First-principles data

| Crystal | Space group | Case | Theory | Remark | Result | experiment |
|---|---|---|---|---|---|---|
| hcp Sc(10-10) surface | - | 17.2 Å thick | SevenNet-l3i5 (machine-learned potential) | - | surface energy 1.22 J/m2 | - |
| PbBrI | No. 160 | nanosheet, 2-layer-thick film | DFT-PBE | doubtful | ionization potential 6.36 eV | - |
| Al₅Mg | No. 12 | - | SevenNet-0 (machine-learned potential) | - | volume 17.4 Å³/atom | - |
| Ru₂GdSi₂ | No. 139 | - | LDA (VWN) | - | density of states within about 0.4 eV of the Fermi level 0.589 states/eV per atom; spin polarisation near the Fermi level -16.14 %; largest spin moment on one atom 6.947 μB | ordered moment = 6.98 μB (for Gd, at 5 K, by neutron diffraction, on a powder) |
| CoVSi | - | film, in (110) orientation,, approximately 12 Å thick, indexed in the ordered unit cell, with Ga on the outermost Si sites | DFT (LDA) | - | magnetic moment 0.00 μB/atom | - |
| Sc3Cu2AuSi3 | Amm2 | - | DFT-PBEsol | - | density of states within about 0.4 eV of the Fermi level 0.258 states/eV per atom; energy of mixing from ScCuSi and ScAuSi in the P31m structure -5.477 meV/atom | - |
| In₅P₂AsSb₂ | No. 160 | - | MACE-MPA-0+D3(BJ) (machine-learned potential) | - | elastic constant C44 15.35 GPa; Poisson's ratio (Hill average) 0.347; Vickers hardness (empirical estimate) 2.744 GPa; longitudinal speed of sound in a polycrystal 3.818 km/s; transverse speed of sound in a polycrystal 1.849 km/s; elastic Debye temperature 199.5 K | - |
| Y2CoGa8 | Cmmm | - | DFT-r2SCAN | - | density of states within about 0.4 eV of the Fermi level 0.294 states/eV per atom | - |
| Mo₂CSi(100) surface | No. 31 | 6.0 Å thick | DFT (LDA) | doubtful: it includes the strain energy of another functional's geometry | surface energy 3.05 J/m2 | - |
| TiAg₂K₂Te₄ | No. 132 | - | PET-OMat-S+D3(BJ) (machine-learned potential) | - | volume 31.1 Å³/atom | - |
| GaAgCs₂Cl₆ | No. 164 | - | MACE-MPA-0 (machine-learned potential) | - | bulk modulus 11 GPa | - |
| ZnMg₂O₃(001) surface | No. 71 | 9.1 Å thick | DFT-PBE | - | ionization potential 4.38 eV | - |
| NiCoFe(001) surface | No. 10 | 6.1 Å thick | DFT-PBE | - | surface energy 2.03 J/m2 | - |
| L12 FeNi₃ | - | neutral missing nickel atom, Fe-rich limit, 32-atom supercell | DFT-PBE | - | formation energy 1.55 eV | - |
| tetragonal ZrO₂(100) surface | - | 3.6 Å thick | DFT-PBE | doubtful: it includes the strain energy of another functional's geometry | surface energy 0.77 J/m2 | ZrO2 (tetragonal, P42/nmc): mean surface energy = 0.9 J/m² (nanostructure, surface enthalpy, nanocrystalline samples, area from XRD crystallite size, oxide melt solution calorimetry) |
| RuWO₄ | No. 65 | nitrogen on the oxygen site (next to 2 Ru and 1 W), 25% N doping, -2% biaxial strain in the (010) plane ({110} in the parent tetragonal cell) | DFT-PBE | - | lattice constant a 6.681 Å; lattice constant b 6.974 Å; lattice constant c 2.774 Å; mean distance from the doped site to its 3 nearest neighbours 1.923 Å; change in volume per atom 0.147 % | - |
| Si₆Ge₅C | No. 1 | - | DFT-PBEsol | - | calculated band gap 0.00 eV | - |
| PtIrGeSi | No. 26 | - | TPSS | - | density of states within about 0.4 eV of the Fermi level 0.176 states/eV per atom | - |
| orthorhombic Cu₂GeSe₃(100) surface | - | 10.1 Å thick | DFT (LDA) | - | work function 4.95 eV | - |
| GaSc2N3 | P-3m1 | (10-10) surface, 5.5 Å film | DFT-PBE | - | surface energy 1.81 J/m2 | - |
| BiSbSe₂Te | No. 160 | - | r2SCAN+D3(BJ) | - | volume 29.8 Å³/atom | - |
| Zn₃HgS₄(010) surface | No. 8 | 9.8 Å thick | PBEsol+D3(BJ) | - | ionization potential 5.80 eV | - |
| InTi₂N | No. 194 | neutral indium antisite on the titanium site, pure-element reservoirs, 32-atom supercell | DFT-PBE | doubtful: it includes the strain energy of another functional's geometry | formation energy 4.53 eV | - |
| GeC2O6 | C222 | - | DFT-r2SCAN | doubtful: it includes the strain energy of another functional's geometry | formation energy -0.98 eV/atom | - |
| Be2CdZnSe4 | Cm | - | DFT-PBEsol | - | formation energy -0.67 eV/atom | - |
| wurtzite ZnS | P63mc | (11-20) surface, 5.7 Å film | PET-OMAD-S+D3(BJ) (machine-learned potential) | - | surface energy 0.77 J/m2 | - |
| Ni₂PdSi₆ | No. 69 | - | PET-OMat-S (machine-learned potential) | - | volume 14.3 Å³/atom | - |
| InLiCs₂Br₆ | No. 225 | neutral native indium interstitial, pure-element reservoirs, 30-atom supercell | DFT-PBE | - | formation energy 0.94 eV | - |
| Ga3AsBi2 | Imm2 | (010) surface, 19.4 Å film | DFT-PBEsol | - | mean distance to the nearest neighbour 2.561 Å; distance between the film's outermost nuclei 17.78 Å; shortest distance between two atoms 2.449 Å | - |
| L10 PtPd(101) surface | - | 9.0 Å thick | DFT (LDA) | doubtful | density of states within about 0.2 eV of the Fermi level 1.976 states/eV per atom | - |
| SnZrO₄ | No. 141 | - | SevenNet-0 (machine-learned potential) | - | formation energy -2.30 eV/atom | - |
| SnSi₄Ge₅ | No. 82 | aluminum on the silicon site, 1 out of 12 | DFT (LDA) | - | substitution energy 0.36 eV | - |